DFT results

[r2SCAN meta-GGA] Pb(SeO3)2 in P21/c: calculated direct band gap = 2.17 eV, bandgap calculated with spin–orbit coupling (SOC) = 1.90 eV
[r2SCAN meta-GGA] Y3RhPt2AlSn2 in Amm2: Al 3p PDOS per atom integrated over occupied states = 2.2, Al 3p-band center vs. E_F (occupied states) = -2.62 eV, Sn 5s PDOS per atom integrated over occupied states = 1.3, Sn 5s-band center vs. E_F (occupied states) = -7.86 eV, Sn 5p PDOS per atom integrated over occupied states = 2.8, Sn 5p-band center vs. E_F (occupied states) = -2.96 eV
[r2SCAN meta-GGA] Ca2Pd3Zn intermetallic in R-3m: worst-axis resistivity scaling figure of merit ρ_0 × λ = 21.2 ×10⁻¹⁶ Ω m²
[r²SCAN+U] Cr2(PO4)I in P2_1/c: mean Bader charge on chromium atoms = 1.45 e, mean Bader charge on phosphorus atoms = 3.89 e, mean Bader charge on oxygen atoms = -1.54 e, mean Bader charge on iodine atoms = -0.63 e
[r2SCAN meta-GGA] Ba3Zn2Ga9 in Immm: orbital-resolved DOS at E_F for Ba 5d (eV⁻¹ per Ba atom) = 0.43, orbital-resolved DOS at E_F for Zn 3d (eV⁻¹ per Zn atom) = 0.009, orbital-resolved DOS at E_F for Ga 4s (eV⁻¹ per Ga atom) = 0.075, orbital-resolved DOS at E_F for Ga 4p (eV⁻¹ per Ga atom) = 0.31
[r2SCAN meta-GGA] Ni3SiS4 in C2: worst-axis resistivity scaling figure of merit ρ_0 × λ = 361 ×10⁻¹⁶ Ω m²
[HSE06 hybrid DFT] yttrium aluminum telluride Y3AlTe6 in Cmc2_1: calculated direct band gap = 1.69 eV, bandgap calculated with spin–orbit coupling (SOC) = 1.53 eV, calculated smallest direct gap including spin–orbit coupling (SOC) = 1.58 eV
[r2SCAN meta-GGA] CoIr5 intermetallic in Amm2, Mössbauer signal from 193Ir nuclei: average isomer shift relative to Ir metal = 0.16 mm/s
[r²SCAN+rVV10] calcium tin selenide CaSn5Se6 in C2/m: incompressibility = 54 GPa
[HSE06 hybrid DFT] Rb2SnSbH in P2_1/m: calculated direct band gap = 0.93 eV, bandgap calculated with spin–orbit coupling (SOC) = 0.89 eV, calculated smallest direct gap including spin–orbit coupling (SOC) = 0.89 eV
[r2SCAN meta-GGA] PtIn6Ge2O9 in Fm-3m: volume = 14 A^3/atom [experimental value: volume 14.14 Å³/atom (293 K, diffraction)]
[r2SCAN meta-GGA] BaAg2In intermetallic in P6_3/mmc: orbital-resolved DOS at E_F for Ba 5d (eV⁻¹ per Ba atom) = 0.64, orbital-resolved DOS at E_F for Ag 4d (eV⁻¹ per Ag atom) = 0.067, orbital-resolved DOS at E_F for In 5s (eV⁻¹ per In atom) = 0.044, orbital-resolved DOS at E_F for In 5p (eV⁻¹ per In atom) = 1.14
[r²SCAN+rVV10] strontium calcium copper antimonide SrCaCuSb2 in Cmc2_1: average atomic basin volume of strontium from Bader analysis = 21.8 Å^3, average atomic basin volume of calcium from Bader analysis = 13.9 Å^3, average atomic basin volume of copper from Bader analysis = 18.2 Å^3, average atomic basin volume of antimony from Bader analysis = 43.4 Å^3
[r2SCAN meta-GGA] lanthanum nickel copper phosphide LaNiCuP2 in I-4m2: unscreened Drude plasma energy = 4.26 eV, minimum unscreened plasma energy over polarizations = 4.07 eV, lowest plasmon frequency = 15.91 eV, negative of the ratio of the real to the imaginary part of the permittivity at 633 nm = 0.00, solar absorptivity of the opaque material = 46 %, luminous transmittance T_lum for a 10 nm thin film = 39 %
[r2SCAN meta-GGA] Li2PbGeO4 in Pmn2_1: nearest-neighbour bond length d(Ge–O) = 1.75 Å, nearest-neighbour bond length d(Li–O) = 1.94 Å, nearest-neighbour bond length d(Pb–O) = 2.38 Å
[r²SCAN+rVV10] potassium manganese zirconium sulfide K2MnZr3S8 in R3m: nearest-neighbour bond length d(Mn–S) = 2.55 Å, nearest-neighbour bond length d(Zr–S) = 2.56 Å, nearest-neighbour bond length d(K–S) = 2.92 Å